DFT results

formula; space group; case; expt.; method; remark; result
Ru₂Al₃; I4/mmm; +1.5% uniaxial deformation along [100], cell otherwise fixed; -; WC; doubtful: the average over energy may be far from the value at the Fermi level itself, and can even change the other way; electronic DOS in a window of about ±0.2 eV centered on the Fermi energy 0.260 states/eV per atom
Pt₃TeS₃Se₂; P3m1; (0001)-plane biaxial strain: -2%; -; OFR2; -; calculated band gap 0.00 eV
CoPS3; C2/m; -; -; r2SCAN+rVV10; -; ΔH_f -0.37 eV atom⁻¹
ferroelectric LiTaO₃; R3c; uniaxial [1-100] strain of +2%; -; r2SCAN; -; "strain-induced change in total energy 2.437 meV/atom; tension-positive uniaxial stress 4.101 GPa"
HfWN; P4/nmm; -; -; PBEsol; -; "electronic DOS in a window of about ±0.2 eV centered on the Fermi energy 0.419 states/eV per atom; Hill-averaged shear modulus G_H 162.4 GPa; VRH-averaged elastic modulus E 410.1 GPa; c11 497.6 GPa; c12 180.6 GPa; c13 174.6 GPa"
CaGeS2; Fd-3m; -; -; PBEsol; -; ΔH_f -1.19 eV atom⁻¹
RbCu4Bi3; P4/mmm; -; -; MN12-L; -; calculated band gap 0.00 eV
TiWAlC; P-6m2; uniaxial [1-100] strain of -0.5%; -; r2SCAN; -; atomic volume 13.3 Å^3/atom
ordered TiBr₂.₅I₀.₅; Amm2; -; -; HSE06+D3; -; calculated band gap 1.62 eV
VMoB₂; Cm; -; -; PET-OMat-S (machine-learned potential); -; ΔH_f -0.68 eV atom⁻¹
Fe₃Pb₄; C2/m; -; -; PBEsol; -; ΔH_f 0.35 eV atom⁻¹
PoSbBr; P3m1; -; -; PET-MAD-S 1.6+D3(BJ) (machine-learned potential); -; "c44 16.49 GPa; ν_H 0.302"
RuO₄; C2/c; (001)-plane biaxial strain: +1%; -; r2SCAN+D3(BJ); -; "strain-induced change in total energy -0.003 meV/atom; mean in-plane stress σ_∥ (positive = tensile) 0.318 GPa"
Li₂TeF₆; P-31c; -; -; HSE06; -; relative energy vs. the P-31m ordering with 67% heteroatomic pairs 53.13 meV/atom
ZnFe₂O₄; Imma; -; ZnFe2O4 (Fd-3m): shear modulus 62.5 GPa (single crystal, Hill average of ultrasonic elastic constants of Watanabe et al.), longitudinal speed of sound 6.918 km/s (single crystal, Hill average of ultrasonic elastic constants of Watanabe et al.), transverse speed of sound 3.425 km/s (single crystal, Hill average of ultrasonic elastic constants of Watanabe et al.), Debye temperature 565.6 K (from elastic constants, from ultrasonic elastic constants of Li et al.); SevenNet-l3i5 (machine-learned potential); -; "Hill-averaged shear modulus G_H 56.80 GPa; VRH-averaged elastic modulus E 149.8 GPa; ν_H 0.319; longitudinal sound speed in the polycrystalline material 6.449 km s⁻¹; transverse acoustic velocity v_T in polycrystalline form 3.325 km s⁻¹; Debye temperature derived from elastic moduli 496.4 K"
Sn₂N₂Se; P6₃/mmc; -; -; SevenNet-l3i5 (machine-learned potential); -; atomic volume 16.4 Å^3/atom